First-principles data

With DFT (r2SCAN), we obtain for InGa3NAs3 (Pm) (ε_biax = +1% in the (010) plane) an atomic volume of 21 Å^3/atom.
Calculations on Zr2SiPTe2 (P-4m2) with r2SCAN+D3(BJ) yield an atomic volume of 22 Å^3/atom.
With DFT-PBEsol, we obtain for Sb2O3 (P31c) an atomic volume of 15 Å^3/atom. Measurements on Sb2O3 (Fd-3m) find a volume of 17.17 Å³/atom (diffraction).
With DFT (r2SCAN), we obtain for Rb2MgCl2Br2 (I4/mmm) an atomic volume of 31 Å^3/atom.